DFT results

According to SCAN, AgAl [P-6m2] (+1.6% biaxial (0001) strain at constant perpendicular cell length) has a N(E) within ~0.2 eV of E_F of 0.254 states/eV per atom, an avg. Fermi velocity v_F of 9.811 10⁵ m/s, a strain energy per atom of 5.692 meV per atom and an average in-plane stress (σ_xx + σ_yy)/2 (tensile > 0) of 3.546 GPa.
According to r²SCAN+D3(BJ), rutile (titanium dioxide) (-0.5% (001) biaxial strain) has a strain energy per atom of 0.634 meV per atom and an average in-plane stress (σ_xx + σ_yy)/2 (tensile > 0) of -2.001 GPa.
According to DFT (PBEsol), ScInAlN3 [I4mm] has a unit-cell parameter a of 3.150 Å, a lattice parameter c of 13.14 Å, a calculated density of 5.829 g/cm³, an avg. NN distance r_NN of 2.078 Å, a smallest first-neighbour distance of nitrogen of 2.033 Å and a maximum first-shell N–neighbour separation r_max of 2.428 Å.
According to PBE0@PBE, a sheet of Pt3TeS2Se3 (-1% in-plane biaxial strain) has an EA of 3.83 eV.
According to DFT (PBE), ScMg2TaO6 [Fm-3m] has a lowest optical-branch frequency at the BZ center (negative for an imaginary mode) of -304.3 cm^-1.
At the MS2 level, Mg2CdSe2S [Cmc21] shows a calculated band gap E_g of 2.69 eV.
At the r²SCAN+D3(BJ) level, lanthanum copper oxyselenide (LaCuOSe) [P4/nmm] shows a hole conductivity effective mass (directional harmonic mean) of 0.656 m_e. In the lab, LaCuOSe (P4/nmm) shows a hole mass of 1.6 m_e (film, 1.7e+21 carriers per cm³, Mg-doped, degenerate, Drude analysis with Hall data, free-carrier absorption).
According to DFT (PBE), CaFeOS [Cmc21] (-1% (001) biaxial strain) has a calculated band gap E_g of 0.00 eV. Measurements on unstrained CaFeOS (polar hexagonal layered, CaZnOS type, P63mc) find a band gap of 1.43 eV (powder, diffuse reflectance UV-visible spectroscopy).